Q: What does r2SCAN give for Al<sub>2</sub>As<sub>3</sub>Ga (space group P3m1) (-1% isotropic strain within the (11-20) plane)?
A: The volume per atom is 22.5 Å3/atom.

Task: estimate the AM05 result for ordered Sn<sub>0.125</sub>Si<sub>0.875</sub> (space group P-43m) (-0.5% isotropic strain within the (001) plane).
Answer: volume per atom 21.5 Å3/atom

Task: estimate the rev-vdW-DF2 result for MoPdTe<sub>4</sub> (space group P-3m1).
Answer: volume per atom 25.3 Å3/atom

Q: What does LDA give for BaO<sub>6</sub>SrZr<sub>2</sub> (space group P4/mmm)?
A: The volume per atom is 14.1 Å3/atom.

Task: estimate the PBEsol result for NdO<sub>5</sub>SrV<sub>2</sub> (space group P4/mmm).
Answer: volume per atom 11.8 Å3/atom

Q: What does MACE-MPA-0 (machine-learned potential) give for CaMgO<sub>8</sub>Pt<sub>6</sub> (space group Pm-3) (+2% isotropic strain within the (110) plane)?
A: The volume per atom is 12.5 Å3/atom.

Task: estimate the r2SCAN result for ordered SnS<sub>0.5</sub>Se<sub>0.5</sub> (space group R-3m).
Answer: volume per atom 25.9 Å3/atom

Q: What does CHGNet 0.3.0 (machine-learned potential) give for bcc antimony?
A: The volume per atom is 27.4 Å3/atom.
As measured, Sb (R-3m) has a volume of 29.99 Å³/atom (78 K, diffraction).